Calculated properties

2H-NbS2 (P63/mmc) by r2SCAN+rVV10 → cell volume per atom 19.6 Å^3/atom
SrCrF4 (I4/mcm) by HSE06 hybrid DFT → cell volume per atom 14.8 Å^3/atom [experiment: volume 14.64 Å³/atom (diffraction)]
BaCa2RuO5 (Immm) by r2SCAN meta-GGA → cell volume per atom 13.9 Å^3/atom
LiAgCl4 (C2/c) by r2SCAN+D4 → cell volume per atom 22.5 Å^3/atom
ScZr2Sn (Cmcm) by r2SCAN meta-GGA → cell volume per atom 23.8 Å^3/atom
TbPd5Sb (P4/mmm) by r2SCAN meta-GGA → cell volume per atom 18.0 Å^3/atom
CaZn2P2 (P-3m1) by r2SCAN meta-GGA → cell volume per atom 19.0 Å^3/atom [experiment: volume 19.31 Å³/atom (diffraction)]
Ta32Ge32C (R3), spin polarisation off by r2SCAN meta-GGA → cell volume per atom 16.5 Å^3/atom
cesium phosphate (Pnma) by r2SCAN meta-GGA → cell volume per atom 22.1 Å^3/atom
beta-bismuth tantalate by r2SCAN+rVV10 → cell volume per atom 13.4 Å^3/atom [experiment: BiTaO4 (Pnna): volume 13.72 Å³/atom (diffraction)]
CsZnTl4 (Cmcm) by r2SCAN meta-GGA → cell volume per atom 31.7 Å^3/atom
CuPtO2 (Pmna) by r2SCAN meta-GGA → cell volume per atom 11.8 Å^3/atom
NaNi2O4 (P2/m) by r2SCAN meta-GGA → cell volume per atom 10.8 Å^3/atom
C40 niobium digermanide by r2SCAN meta-GGA → cell volume per atom 16.2 Å^3/atom
Ti6PtAu (Pm-3) by r2SCAN meta-GGA → cell volume per atom 16.2 Å^3/atom
TeSeO4 (Cc) by r2SCAN+rVV10 → cell volume per atom 15.2 Å^3/atom [experiment: TeSeO4 (P1): volume 15.14 Å³/atom (diffraction)]
Ga4V2O9 (P-3c1) by r2SCAN+U → cell volume per atom 9.9 Å^3/atom
ErBiO3 (R3c) by r2SCAN meta-GGA → cell volume per atom 15.5 Å^3/atom
IrB26N27 (Cm) by r2SCAN+rVV10 → cell volume per atom 8.8 Å^3/atom
La2SnO (I-42d) by r2SCAN+rVV10 → cell volume per atom 27.2 Å^3/atom
SrSi7As10 (P1) by r2SCAN meta-GGA → cell volume per atom 23.1 Å^3/atom
RbAg4Cd8 (I4/mmm) by r2SCAN meta-GGA → cell volume per atom 22.0 Å^3/atom
Ba15PbHf16O48 (Cm) by DFT (PBEsol) → cell volume per atom 14.3 Å^3/atom
Y6FeSb2 (P-62m) by r2SCAN+rVV10 → cell volume per atom 27.2 Å^3/atom [experiment: volume 26.85 Å³/atom (diffraction)]